Al4Cu [C2/m, #12]; DFT (PBE); V/N: 15.4 A^3/atom
ReSTe [F-43m, #216]; DFT (PBEsol); V/N: 21.0 A^3/atom; vs measured: volume = 21.11 Å³/atom (296 K, diffraction)
Ta2HfSi6 [C222, #21]; SevenNet-0 (machine-learned potential); V/N: 15.1 A^3/atom
B27 titanium monosilicide; DFT (PBEsol); V/N: 14.5 A^3/atom
ScYN2 [C2/m, #12]; DFT (PBEsol); V/N: 12.7 A^3/atom
Sc2Ga2PN3 [I4/mmm, #139]; DFT (PBE); V/N: 12.8 A^3/atom
periclase (magnesium oxide); DFT-LDA; V/N: 9.0 A^3/atom; vs measured: volume = 9.35 Å³/atom (300 K, diffraction)
ordered Ge0.5Si0.5O2 [C222_1, #20]; MACE-MPA-0 (machine-learned potential); V/N: 15.7 A^3/atom